{"compound": "Cs6HgP2Te", "space_group": "R-3m, #166", "method": "PBE", "volume [Å³ per atom]": 51}
{"compound": "PdI5Cl", "space_group": "Ima2, #46", "method": "PBE", "formation energy [eV/atom]": -0.2}
{"compound": "Heusler Co2TiGe", "system": "double counting: fixed, kelvin: 600", "method": "PBEsol+DMFT at 600 K with a fixed double counting", "share of the density of states projected onto magnetic ions at the poorer gap edge in dynamical mean-field theory (0 if there is no gap or a wide band sets it) [%]": 0.0}
{"compound": "Li2CO3", "space_group": "Cm", "method": "HSE06", "calculated electronic band gap [eV]": 6.9, "experiment": "Li2CO3 (C2/c): optical gap 7.5 eV (roughly, between 7.1 and 7.6 eV by the onset's assumed shape, at 295 K, by reflection electron energy loss spectroscopy)"}